Simulation summary

NiFe (R-3m)
functional: DFT-PBEsol
magnetization M: 1.53 Bohr magnetons per atom
experiment: Fe0.5Ni0.5 (alloy, Fm-3m): saturation moment per atom = 1.69 μB (experimental value quoted from Swartzendruber et al.)